r2SCAN meta-GGA run on Na5SiP3 (P21/c) finished: pressure derivative of the band gap = 24.8 meV/GPa, calculated hydrostatic deformation potential of the gap (dE_g/dlnV) = -0.82 eV, calculated dE_g^dir/d ln V = -0.85 eV, inverse volume compressibility = 33.0 GPa
r2SCAN+rVV10 run on cesium beryllium chloride CsBeCl3 (C2/m, monoclinic) finished: pressure derivative of the band gap = 251 meV/GPa, calculated hydrostatic deformation potential of the gap (dE_g/dlnV) = -4.01 eV, calculated dE_g^dir/d ln V = -2.82 eV, inverse volume compressibility = 16.0 GPa
r2SCAN+U run on Co2Te3O8 (C2/c, monoclinic) finished: pressure derivative of the band gap = -92.7 meV/GPa, calculated hydrostatic deformation potential of the gap (dE_g/dlnV) = 4.93 eV, calculated dE_g^dir/d ln V = 4.98 eV, d ln μ/d ln V of the magnetic moment μ = 0.04, inverse volume compressibility = 53.2 GPa [observed: bulk modulus = 40 GPa (powder, synchrotron X-ray diffraction in neon)]
r2SCAN meta-GGA run on orthorhombic-I HfO2 finished: pressure derivative of the band gap = 18.9 meV/GPa, calculated hydrostatic deformation potential of the gap (dE_g/dlnV) = -4.53 eV, calculated dE_g^dir/d ln V = -3.07 eV, inverse volume compressibility = 240 GPa [observed: bulk modulus = 220 GPa (at room temperature, by x-ray diffraction under pressure)]
r2SCAN+rVV10 run on Au(AsF6)2 (P-1, triclinic) finished: pressure derivative of the band gap = 6.9 meV/GPa, calculated hydrostatic deformation potential of the gap (dE_g/dlnV) = -0.14 eV, calculated dE_g^dir/d ln V = -0.14 eV, d ln μ/d ln V of the magnetic moment μ = -0.02, inverse volume compressibility = 19.5 GPa
r2SCAN+rVV10 run on ordered Hf0.5Zr0.5S2 (C2/m, monoclinic) finished: pressure derivative of the band gap = -182 meV/GPa, calculated hydrostatic deformation potential of the gap (dE_g/dlnV) = 5.02 eV, calculated dE_g^dir/d ln V = 1.82 eV, inverse volume compressibility = 27.6 GPa
r2SCAN+rVV10 run on Ag2IF·H2O (P21) finished: pressure derivative of the band gap = -57.5 meV/GPa, calculated hydrostatic deformation potential of the gap (dE_g/dlnV) = 1.91 eV, calculated dE_g^dir/d ln V = 1.91 eV, inverse volume compressibility = 33.3 GPa
r2SCAN+U run on manganese titanium tin oxide Mn3Ti3Sn2O16 (Cm, monoclinic) finished: pressure derivative of the band gap = 33.4 meV/GPa, calculated hydrostatic deformation potential of the gap (dE_g/dlnV) = -4.52 eV, calculated dE_g^dir/d ln V = -4.94 eV, d ln μ/d ln V of the magnetic moment μ = 0.41, inverse volume compressibility = 136 GPa
r2SCAN+rVV10 run on ZnIn2Se2S2 (P1, triclinic) finished: pressure derivative of the band gap = 26.5 meV/GPa, calculated hydrostatic deformation potential of the gap (dE_g/dlnV) = -1.06 eV, calculated dE_g^dir/d ln V = -1.06 eV, inverse volume compressibility = 39.9 GPa
r2SCAN+rVV10 run on C11H12N4O8Zn2 (P-1, triclinic) finished: pressure derivative of the band gap = 4.3 meV/GPa, calculated hydrostatic deformation potential of the gap (dE_g/dlnV) = -0.07 eV, calculated dE_g^dir/d ln V = -0.43 eV, inverse volume compressibility = 17.3 GPa
r2SCAN meta-GGA run on ZnGeF6 (R-3, rhombohedral) finished: pressure derivative of the band gap = 46.3 meV/GPa, calculated hydrostatic deformation potential of the gap (dE_g/dlnV) = -1.46 eV, calculated dE_g^dir/d ln V = -1.53 eV, inverse volume compressibility = 31.5 GPa
r2SCAN meta-GGA run on strontium lanthanum indium oxide SrLaInO4 (Pca21, orthorhombic) finished: pressure derivative of the band gap = 41.2 meV/GPa, calculated hydrostatic deformation potential of the gap (dE_g/dlnV) = -4.86 eV, calculated dE_g^dir/d ln V = -4.86 eV, inverse volume compressibility = 118 GPa
r2SCAN+rVV10 run on C4H10CaN8O6 (P-1) finished: pressure derivative of the band gap = -94.3 meV/GPa, calculated hydrostatic deformation potential of the gap (dE_g/dlnV) = 2.37 eV, calculated dE_g^dir/d ln V = 2.87 eV, inverse volume compressibility = 25.1 GPa
r2SCAN+rVV10 run on SbS2 (C2/m, monoclinic) finished: pressure derivative of the band gap = -118 meV/GPa, calculated hydrostatic deformation potential of the gap (dE_g/dlnV) = 3.82 eV, calculated dE_g^dir/d ln V = 3.80 eV, inverse volume compressibility = 32.3 GPa
r2SCAN meta-GGA run on barium cerium oxide BaCeO3 (Imma, orthorhombic) finished: pressure derivative of the band gap = 9.4 meV/GPa, calculated hydrostatic deformation potential of the gap (dE_g/dlnV) = -1.12 eV, calculated dE_g^dir/d ln V = -1.12 eV, inverse volume compressibility = 119 GPa
r2SCAN+U run on barium tungsten fluoride BaWF6 (C2/m, monoclinic) finished: pressure derivative of the band gap = -5.0 meV/GPa, calculated hydrostatic deformation potential of the gap (dE_g/dlnV) = 0.29 eV, calculated dE_g^dir/d ln V = 0.22 eV, d ln μ/d ln V of the magnetic moment μ = 0.02, inverse volume compressibility = 56.6 GPa